DFT results

Crystal	Space group	Case	measured	Functional	Result
MnPtO4	P21212	wavelength: 193	-	HSE	193 nm refractive index calculated with the HSE06 hybrid functional 2.35; Δn at 193 nm (HSE06 bands) 0.291
SnZnF₆	Fm3̄m	-	-	HSE	calculated minimum direct band gap 6.03 eV; calculated electronic band gap E_g with SOC included 6.02 eV
Sc₇Au₈YS₁₆	R3̄m	-	-	r2SCANh	ε(0) 11.0
Cs2HgSnTe4	I-42m	temperature: 300	-	Boltzmann equation in PET-MAD, on a structure that the potential relaxed and DFT didn't	ratio of coherences' conductivity κ_C to total lattice thermal conductivity at 300 K (Boltzmann equation, machine-learned force field) 12.28 %; four-phonon scattering fraction for heat-carrying phonons at 300 K (BTE, MLIP) 15.0 %; phonon MFP at 50% of cumulative κ_L at 300 K from the Boltzmann transport equation with an MLIP 11.6 nm; κ_L along a at 300 K (MLIP, BTE) 0.40 W m⁻¹ K⁻¹; κ_lat along the b axis at 300 K from the phonon Boltzmann equation with a machine-learned potential 0.40 W m⁻¹ K⁻¹; lattice contribution to the c-axis thermal conductivity at 300 K from Boltzmann transport theory with a machine learning potential (MLP) 0.85 W m⁻¹ K⁻¹
CuAl2-type Mo₂B(312)	-	-	-	r²SCAN	electron work function 4.35 eV
Mo₆B₅(100)	Amm2	-	-	GGA-PBEsol	specific surface energy 3.54 J m⁻²
AlLiSi₇As₂	P3̄m1	-	-	r²SCAN	bulk modulus 65 GPa
Ga₃CaN₃	R3m	-	-	HSE	calculated band gap 2.46 eV
Sr₄Sb₂Te	I4̄2d	-	-	r2SCAN+rVV10	shear modulus G 23 GPa; E-modulus 58 GPa
orthorhombic Ni₂Si	-	-	volume 10.87 Å³/atom (diffraction)	r²SCAN	V/N 10.7 Å³ per atom
rutile-type SiO₂	-	temperature: 300	thermal conductivity 80 W/(m K) (single crystal, 295 K, time-domain thermoreflectance)	r²SCAN	largest principal value of the r2SCAN BTE lattice thermal conductivity tensor at 300 K 119.55 W m⁻¹ K⁻¹; directionally averaged lattice thermal conductivity κ_l at 300 K for a monoisotopic composition (Peierls–Boltzmann equation, r2SCAN) 85.79 W m⁻¹ K⁻¹; four-phonon contribution to the total scattering rate of heat-carrying phonons at 300 K (BTE, r2SCAN) 2.1 %; phonon mean free path at which the normalized cumulative κ_L reaches 0.5 (BTE with r2SCAN, T = 300 K) 49.1 nm; lattice contribution to the thermal conductivity along a at 300 K (Boltzmann transport, r2SCAN functional) 66.17 W m⁻¹ K⁻¹; lattice thermal cond. κ_latt ∥ b (T = 300 K, r2SCAN, Boltzmann eq.) 66.17 W m⁻¹ K⁻¹
TiV3C4	R-3m	-	-	r²SCAN	D_calc 5.62 g/cc; decomposition energy ΔE_d (compound minus competing phases) 51 meV/atom; E_coh 6.79 eV atom⁻¹; total DOS at the Fermi energy 0.50 per eV per atom